Simulation summary

compound & space group & system & method & remark & volume [Å³/atom] & expt. \\
\hline
Co1 Ni3 Ti4 & P-1 & 50% unlike-species pairs, P-1 ordering & PBEsol & - & 13 & - \\
Ag2 Al3 Mo2 Ni1 & P4mm & - & HISS & doubtful & 15 & - \\
Ca3 Li2 Mg2 P4 & P-3m1 & - & r²SCAN & - & 20 & - \\
C16H24I4CuN2 & C2 & - & HSE06+D3 & - & 13 & - \\
Ca2 Cl6 Pb1 & P-31m & -1.5% isotropic strain within the (0001) plane & vdW-DF-cx & - & 28 & - \\
MnFeSi2 & Fm-3m & - & PET-OMat-S (machine-learned potential) & - & 11 & - \\
Cs4 O4 Pt1 & C2/m & - & PBEsol & - & 24 & - \\
N9 Sb1 & R-3 & under 2 GPa pressure & rev-vdW-DF2 & - & 13 & - \\
In3 Ni12 Sn1 & P4/mmm & - & r²SCAN & - & 13 & - \\
moganite (SiO2) & C2/c & -1.6% biaxial strain in the (010) plane & r²SCAN & - & 12 & unstrained SiO2 (C2/c): volume 12.67 Å³/atom (298 K, diffraction) \\
Ca1 O4 Ti2 & Cmcm & - & GFN1-xTB (tight binding) & - & 7 & volume 10.87 Å³/atom (diffraction) \\
B2 Ba1 Pt2 & I4/mmm & - & PET-OMat-S (machine-learned potential) & - & 18 & - \\
C4H10 & P21/c & under 3 GPa pressure & r2SCAN+D3(BJ) & - & 6 & - \\
Pd4 Rh1 Sc5 & P4/mmm & -1% isotropic strain within the (100) plane & MACE-MPA-0 (machine-learned potential) & - & 18 & - \\
In2Al3As4Sb & Imm2 & - & r²SCAN & - & 26 & - \\
Ga2 Pt4 Sc1 Ta1 & P-6m2 & under 3 GPa pressure & r²SCAN & - & 16 & - \\
Eu1 O6 Sr1 Ti2 & I-42m & under 4 GPa pressure & mBEEF & - & 12 & - \\
Cu6 Ga1 Sb1 & Pmm2 & - & PBEsol & - & 13 & - \\
Ba1 Cu1 Zn2 & Cmcm & +2% isotropic strain within the (100) plane & PET-OMat-S (machine-learned potential) & - & 24 & - \\
C4H5N3O5 & P-1 & - & SevenNet-0+D3(BJ) (machine-learned potential) & - & 10 & volume 9.84 Å³/atom (170 K, diffraction) \\
As3 Cd1 In2 P1 Sn1 & P1 & - & r²SCAN & - & 28 & - \\
Ga1 Ni1 Pt1 Ru1 & F-43m & - & MACE-MPA-0 (machine-learned potential) & - & 14 & - \\
Ge1 Nb1 Ni1 & P4/nmm & - & PBEsol & - & 14 & - \\
Fe2CoPt2Ni3 & Pmmm & -2.25% uniaxial strain along [100] & MACE-MPA-0 (machine-learned potential) & - & 13 & - \\